alpha-Ga2O3, Na substitutional on Ga, q = -2, defect density 1×10²⁰ cm⁻³, without phonon-carrier scattering, orientational average
functional: HSE06 (partly with r²SCAN force constants) + T-matrix and Boltzmann transport
remark: the same calculation in r2SCAN missed its lab check on dopants that give free carriers; the defect's scattering is probably a little low
phonon heat conductivity at a temperature of 200 K: 22.2 W/(m K)
phonon heat conductivity at a temperature of 400 K: 10.0 W/(m K)
phonon heat conductivity at a temperature of 600 K: 6.69 W/(m K)

rhombohedral ZnInGaO4 in R3m, As substitutional on In, ordered host, defect charge +2, defect density 1E20/cm³, carrier scattering of phonons omitted, direction-averaged
functional: r²SCAN + T-matrix and Boltzmann transport
remark: this method missed its lab check on dopants that give free carriers; the defect's scattering is probably a little low; the real, disordered material conducts heat much less well
phonon heat conductivity at a temperature of 200 K: 35.0 W/(m K)
phonon heat conductivity at a temperature of 400 K: 15.4 W/(m K)
phonon heat conductivity at a temperature of 600 K: 10.0 W/(m K)

4H-SiC, W interstitial defect, 4H phase, neutral defects at a density of 1×10^20 cm^-3, orientationally averaged
functional: HSE06 (partly with r²SCAN force constants) + T-matrix and Boltzmann transport
remark: the same calculation in r2SCAN missed its lab check; from a small supercell, whose images affect the defect strongly
phonon heat conductivity at a temperature of 200 K: 148 W/(m K)
phonon heat conductivity at a temperature of 400 K: 84.8 W/(m K)
phonon heat conductivity at a temperature of 600 K: 64.4 W/(m K)

zinc blende GaAs, Al substitutional on Ga, charge state 0, 1×10²⁰ defects per cm³
functional: PBEsol (partly with r²SCAN force constants) + T-matrix and Boltzmann transport
remark: the same calculation in r2SCAN missed its lab check
phonon heat conductivity at a temperature of 200 K: 50.0 W/(m K)
phonon heat conductivity at a temperature of 400 K: 23.4 W/(m K)
phonon heat conductivity at a temperature of 600 K: 14.8 W/(m K)

zinc blende Ge0.5Si0.5 in F-43m, B substitutional on Si, ordered model, q = -1, n_def = 1×10²⁰ cm⁻³, without phonon-carrier scattering
functional: r²SCAN + T-matrix and Boltzmann transport
remark: this method missed its lab check on dopants that give free carriers; the real, disordered material conducts heat much less well
phonon heat conductivity at a temperature of 200 K: 151 W/(m K)
phonon heat conductivity at a temperature of 400 K: 77.7 W/(m K)
phonon heat conductivity at a temperature of 600 K: 52.4 W/(m K)

α-Al2O3 in R-3c, Zn interstitial defect, q = +2, defect density 1×10²⁰ cm⁻³, without phonon-carrier scattering, orientational average
functional: r²SCAN + T-matrix and Boltzmann transport
remark: this method missed its lab check on dopants that give free carriers; the defect's scattering is probably a little low
phonon heat conductivity at a temperature of 200 K: 48.1 W/(m K)
phonon heat conductivity at a temperature of 400 K: 21.7 W/(m K)
phonon heat conductivity at a temperature of 600 K: 14.9 W/(m K)

zinc-blende GaP in F-43m
functional: r²SCAN + Boltzmann transport (3- and 4-phonon and isotope scattering)
remark: only informally compared with measurements
phonon heat conductivity at a temperature of 200 K: 175 W/(m K)
phonon heat conductivity at a temperature of 300 K: 104 W/(m K)
phonon heat conductivity at a temperature of 400 K: 71.8 W/(m K)
phonon heat conductivity at a temperature of 600 K: 42.5 W/(m K)
observed: thermal conductivity 77 W/(m K) (300 K, handbook value)

cubic C in Fd-3m, Y substitutional, 1×10²⁰ cm⁻³ of defects in the -1 charge state, neglecting phonon-carrier scattering
functional: r²SCAN + T-matrix and Boltzmann transport
remark: this method missed its lab check on dopants that give free carriers
phonon heat conductivity at a temperature of 200 K: 460 W/(m K)
phonon heat conductivity at a temperature of 400 K: 377 W/(m K)
phonon heat conductivity at a temperature of 600 K: 351 W/(m K)

monoclinic HfO2 in P2_1/c, Sn substitutional on Hf, q = -2, defect density 1×10²⁰ cm⁻³, without phonon-carrier scattering, orientational average
functional: HSE06 (partly with r²SCAN force constants) + T-matrix and Boltzmann transport
remark: the same calculation in r2SCAN missed its lab check on dopants that give free carriers; the defect's scattering is probably a little low; the host's anharmonic force constants fit less well than usual
phonon heat conductivity at a temperature of 200 K: 16.0 W/(m K)
phonon heat conductivity at a temperature of 400 K: 8.33 W/(m K)
phonon heat conductivity at a temperature of 600 K: 5.83 W/(m K)

wurtzite GaN in P63mc, Rh on Ga's site, charge +2, no free-carrier scattering, 1e20 defects/cm³, averaged over directions
functional: r²SCAN + T-matrix and Boltzmann transport
remark: this method missed its lab check on dopants that give free carriers; the defect's scattering is probably a little low
phonon heat conductivity at a temperature of 200 K: 200 W/(m K)
phonon heat conductivity at a temperature of 400 K: 98.4 W/(m K)
phonon heat conductivity at a temperature of 600 K: 68.9 W/(m K)

c-BAs, C substitutional on B, 1×10²⁰ cm⁻³ of defects in the +1 charge state, neglecting phonon-carrier scattering
functional: r²SCAN + T-matrix and Boltzmann transport
remark: this method missed its lab check on dopants that give free carriers
phonon heat conductivity at a temperature of 200 K: 902 W/(m K)
phonon heat conductivity at a temperature of 400 K: 530 W/(m K)
phonon heat conductivity at a temperature of 600 K: 333 W/(m K)

wurtzite AlN in P63mc, Li on Al's site, charge -2, no free-carrier scattering, 1e20 defects/cm³, averaged over directions
functional: PBEsol (partly with r²SCAN force constants) + T-matrix and Boltzmann transport
remark: the same calculation in r2SCAN missed its lab check on dopants that give free carriers; the defect's scattering is probably a little low
phonon heat conductivity at a temperature of 200 K: 320 W/(m K)
phonon heat conductivity at a temperature of 400 K: 147 W/(m K)
phonon heat conductivity at a temperature of 600 K: 96.8 W/(m K)

Si-I, Al interstitial defect, 1×10²⁰ cm⁻³ of defects in the +1 charge state, neglecting phonon-carrier scattering
functional: PBEsol (partly with r²SCAN force constants) + T-matrix and Boltzmann transport
remark: the same calculation in r2SCAN missed its lab check on dopants that give free carriers; from a small supercell, whose images affect the defect strongly
phonon heat conductivity at a temperature of 200 K: 141 W/(m K)
phonon heat conductivity at a temperature of 400 K: 65.4 W/(m K)
phonon heat conductivity at a temperature of 600 K: 43.4 W/(m K)

β-Si3N4 in P63/m, P on Si's site, charge +1, no free-carrier scattering, 1e20 defects/cm³, averaged over directions
functional: PBEsol (partly with r²SCAN force constants) + T-matrix and Boltzmann transport
remark: the same calculation in r2SCAN missed its lab check on dopants that give free carriers; the defect's scattering is probably a little low; this method makes the pure crystal's conductivity far too high
phonon heat conductivity at a temperature of 200 K: 260 W/(m K)
phonon heat conductivity at a temperature of 400 K: 103 W/(m K)
phonon heat conductivity at a temperature of 600 K: 62.8 W/(m K)

diamond-cubic Ge, H substitutional, 1E20 defects/cm3 of charge -3, H shifted off its lattice site (interstitial-like, adjacent vacancy), phonon scattering by carriers not included
functional: PBEsol (partly with r²SCAN force constants) + T-matrix and Boltzmann transport
remark: the same calculation in r2SCAN missed its lab check on dopants that give free carriers; rough, as its electronic state depends on the k-points; the host's gap nearly or wholly closes in this functional; rough, as an atom is too loosely held to be harmonic; sensitive to a small gap between the defect's levels
phonon heat conductivity at a temperature of 200 K: 17.5 W/(m K)
phonon heat conductivity at a temperature of 400 K: 12.0 W/(m K)
phonon heat conductivity at a temperature of 600 K: 9.19 W/(m K)

bixbyite In2O3, Al interstitial defect, 1×10²⁰ cm⁻³ of defects in the +3 charge state, neglecting phonon-carrier scattering
functional: PBEsol (partly with r²SCAN force constants) + T-matrix and Boltzmann transport
remark: the same calculation in r2SCAN missed its lab check on dopants that give free carriers; the defect's scattering is probably a little low
phonon heat conductivity at a temperature of 200 K: 11.7 W/(m K)
phonon heat conductivity at a temperature of 400 K: 6.57 W/(m K)
phonon heat conductivity at a temperature of 600 K: 4.83 W/(m K)